Calculated properties

1T-vanadium(II) chloride; r²SCAN+rVV10; V/N 21.1 Å³ per atom
corundum-type manganese sesquioxide; r²SCAN+U; V/N 10.3 Å³ per atom; vs lab value: Mn2O3 (Ia-3): volume 10.48 Å³/atom (diffraction)
C2 Ni1 Ti2 Zn1 (P4mm); r2SCAN; V/N 11.1 Å³ per atom
K1 Sb1 Se2 (C2/c); r²SCAN+rVV10; V/N 32.1 Å³ per atom; vs lab value: K1 Sb1 Se2 (P-1): volume 30.48 Å³/atom (diffraction)
Co1 Li1 Ni1 O4 (P4122); r²SCAN+U; V/N 9.0 Å³ per atom
Ag1 Cs1 H2 (P4/mmm); r2SCAN; V/N 24.2 Å³ per atom
Co2 Si2 Zr1 (I4/mmm); r2SCAN; V/N 13.3 Å³ per atom
aluminum orthoborate (P21/c); HSE06; V/N 7.7 Å³ per atom; vs lab value: AlBO3 (R-3c): volume 7.91 Å³/atom (diffraction)
Cs4Sc3F13 (P4/mmm); r2SCAN; V/N 19.5 Å³ per atom
N3 Nb4 Y1 (R-3m); r2SCAN; V/N 13.7 Å³ per atom
Fe1 Mn1 Se2 (Pccm); r²SCAN+rVV10; V/N 22.3 Å³ per atom
Ba2 C4 Mg1 O10 (P-1); PBE0; V/N 12.8 Å³ per atom
K2TlBi (Fm-3m); r²SCAN+rVV10; V/N 35.4 Å³ per atom
La1 Lu1 O6 Sc2 (P21/m); r2SCAN; V/N 12.7 Å³ per atom
Cd1 O8 Se2 Sr1 (P321); r2SCAN; V/N 15.8 Å³ per atom
C2H8B6O9 (P3121); r²SCAN+rVV10; V/N 11.8 Å³ per atom
RbAlTi2O6 (Immm); r²SCAN+rVV10; V/N 13.3 Å³ per atom
NaBr·H2O (Pmma); r²SCAN+rVV10; V/N 15.4 Å³ per atom
La1 Ni2 Si2 (I4/mmm); PBE; V/N 16.4 Å³ per atom
Cl12 Fe4 K3 (Pm); r²SCAN+U+rVV10; V/N 23.9 Å³ per atom
Cr1 S3 Th1 (P21/m); r2SCAN; V/N 20.9 Å³ per atom
Ge4 Ta3 U1 Yb1 (P21), NM calculation; r2SCAN; V/N 18.4 Å³ per atom
B1 Hf3 Sn3 Zr2 (P63/mcm); r2SCAN; V/N 20.0 Å³ per atom
Fe1 O7 Ru1 Sr3 (I4mm); r2SCAN; V/N 13.0 Å³ per atom
Sb1 Sn3 Zr5 (Cmcm); r2SCAN; V/N 22.2 Å³ per atom
F15 Ni2 Pd3 Rb5 (P4/mmm); r²SCAN+U; V/N 15.0 Å³ per atom
Ni3 Sb2 Te1 V3 (P3m1); r2SCAN; V/N 17.1 Å³ per atom
Cl4 Cs1 Hg1 Rb1 (Ama2); r2SCAN; V/N 36.1 Å³ per atom
Zr2TeSe (R3m); r2SCAN; V/N 22.3 Å³ per atom
Ba12 Ir2 Mg3 (Immm); r2SCAN; V/N 45.5 Å³ per atom
iron(II) bromide (C2/m); r²SCAN+U; V/N 27.1 Å³ per atom; vs lab value: FeBr2 (P-3m1): volume 25.63 Å³/atom (293 K, diffraction)
Cs4 Sn9 (I4mm), NM calculation; PBE; V/N 47.3 Å³ per atom